| crystal | space group | measured | method | average volume per atom [Å^3/atom] |
|---|---|---|---|---|
| Sc9Re12Ir8N6 | P312 | - | r2SCAN meta-GGA | 14 |
| bismuth sesquioxide | P4̄2₁c | volume 16.88 Å³/atom (diffraction) | DFT (PBEsol) | 17 |
| CrVO4 | Pnc2 | CrVO4 (Cmcm): volume 11.38 Å³/atom (diffraction) | r2SCAN+U | 10 |
| Lu₂ZnO₄ | Fd3̄m | - | r2SCAN meta-GGA | 13 |
| Nb₂VGe₂ | P4/mbm | - | r2SCAN meta-GGA | 16 |
| Cu₃Se₄ | Amm2 | - | r2SCAN meta-GGA | 21 |
| CsSrH3 | Pm-3m | - | r2SCAN+rVV10 | 23 |
| LuScPt₂Sb₂ | P4̄m2 | - | r2SCAN meta-GGA | 22 |
| BeCl2 | P42/nmc | BeCl2 (Ibam): volume 22.58 Å³/atom (diffraction) | r2SCAN+rVV10 | 20 |
| BePdO3 | R-3c | - | r2SCAN meta-GGA | 9 |
| Cs₄MgZn₅Te₈ | I222 | - | r2SCAN meta-GGA | 36 |
| SnGe₃B₁₂ | Ima2 | - | HSE06 hybrid DFT | 11 |
| CaC₅ | Cmmm | - | r2SCAN meta-GGA | 10 |
| BiIn₃Te₂ | P3̄m1 | - | r2SCAN+rVV10 | 30 |
| CsIn₂Sb₂ | P3̄m1 | - | r2SCAN+rVV10 | 38 |
| rhombohedral potassium iodate | - | KIO3 (P1): volume 17.76 Å³/atom (diffraction) | r2SCAN meta-GGA | 18 |
| Ba₂HgF₆ | P2₁/c | - | r2SCAN meta-GGA | 19 |
| Hf₄CN₃ | P4/mmm | - | DFT (PBEsol) | 12 |
| As2TeO8 | P21/c | - | r2SCAN+rVV10 | 11 |
| Al₂BiAs | I4̄2d | - | r2SCAN meta-GGA | 27 |
| Y₂IrAlH₁₂ | I4̄2d | - | r2SCAN meta-GGA | 10 |
| ScOs₂Ga | Fm3̄m | - | r2SCAN meta-GGA | 15 |
| La₃Cu₃Bi₄ | I4̄3d | - | HSE06 hybrid DFT | 26 |
| Sc₂CSb | R3̄m | - | r2SCAN meta-GGA | 18 |
| K₂HgCl₄ | Pbam | K2HgCl4 (Pnma): volume 30.60 Å³/atom (diffraction) | r2SCAN+rVV10 | 28 |
| Sr3La2Te10 | I4/mmm | - | rev-vdW-DF2 | 33 |
| SrCuBSe₃ | P2₁ | - | HSE06 hybrid DFT | 24 |
| CuSc₂InS₄ | R3m | - | r2SCAN meta-GGA | 20 |
| tetragonal SrTcO₃ | - | - | r2SCAN meta-GGA | 12 |
| Pt₃WO₆ | R3̄ | - | r2SCAN meta-GGA | 12 |
| TiPdPb | F4̄3m | - | r2SCAN meta-GGA | 21 |
| VSO4 | Cmcm | - | r2SCAN meta-GGA | 11 |